Benchmark for (N2H6)Cl2 (Pa-3)

### Volume
| source | value | notes |
|---|---|---|
| r2SCAN+rVV10 | 11.91 Å³/atom | calculated |
| lab | 12.20 Å³/atom | 291 K, diffraction |

### Formation energy
| source | value | notes |
|---|---|---|
| r2SCAN+rVV10 | -0.538 eV/atom | calculated |
| lab | -367.4 kJ/mol, or -0.3808 eV/atom | formation enthalpy, solid, 298 K |
| lab | -90.3 kcal/mol, or -0.392 eV/atom | formation enthalpy, solid |

### Density
| source | value | notes |
|---|---|---|
| r2SCAN+rVV10 | 1.46 g/cm³ | calculated |
| lab | 1.42 g/cm³ | solid, 293 K |
| lab | 1.4226 g/cm³ | solid, 293 K |